First-principles data

In experiments on Ag2 Mo1 O4 (Fd-3m), the volume is 14.45 Å³/atom (298 K, diffraction). Calculations on Ag2 Mo1 O4 in Pnnm, no. 58 with r2SCAN+rVV10 yield a cell volume per atom of 13.0 Å3/atom.

Calculations on KBa7Hf8N16 in Amm2 with r2SCAN meta-GGA yield a cell volume per atom of 17.9 Å3/atom.

When Bi2Se3 (R-3m) is measured, the volume is 28.38 Å³/atom (diffraction). Calculations on Bi2Se3 in Pmma (no spin) with r2SCAN+rVV10 yield a cell volume per atom of 28.9 Å3/atom.

With r2SCAN meta-GGA, we obtain for In1 Li3 O8 V2 in P1, no. 1 a cell volume per atom of 13.3 Å3/atom.